Calculated properties

Within PBE, Hf2TiMoSi4 (space group Pm) (-1% biaxial strain in the (001) plane) is found to have a volume per atom of 15.7 Å³/atom.
Within revPBE, CdHgZnTe$_3$ (space group Imm2) is found to have a volume per atom of 35.5 Å³/atom.
InGa$_3$N$_4$ (space group Pm) was studied in PBE, where its volume per atom equals 12.8 Å³/atom.
Within rVV10, GeBiSbTe4 (space group R-3m, No. 166) (+1% uniaxial strain along [1-100]) is found to have a volume per atom of 33.4 Å³/atom.
Within MACE-MPA-0 (machine-learned potential), Si2Mo2CN (space group Cmmm) (remark: doubtful: it relaxed to a cell whose proportions differ from the given one's by over 8%) is found to have a volume per atom of 11.5 Å³/atom.
In the lab, GeO2 (P42/mnm) shows a volume of 9.26 Å³/atom (diffraction). Within PBEsol, alpha-PbO2-type germanium dioxide is found to have a volume per atom of 9.2 Å³/atom.
SnSi4C (space group Cm) was studied in MACE-MPA-0 (machine-learned potential), where its volume per atom equals 19.8 Å³/atom.
SnGe7Si2 (space group R3m) (+2.25% biaxial strain in the (0001) plane) was studied in PET-OMat-S (machine-learned potential), where its volume per atom equals 25.2 Å³/atom.
MgAgCu (space group Imma) was studied in PET-OMAD-S (machine-learned potential), where its volume per atom equals 16.3 Å³/atom.
Within rev-vdW-DF2, MgSnO$_2$ (space group Imma) (at 8 GPa) is found to have a volume per atom of 14.5 Å³/atom.
Within PBE+U, BiFePbO$_5$ (space group C2/m) is found to have a volume per atom of 14.9 Å³/atom.
Within PBE, cristobalite-like germanium diselenide (space group I-42d) is found to have a volume per atom of 29.4 Å³/atom.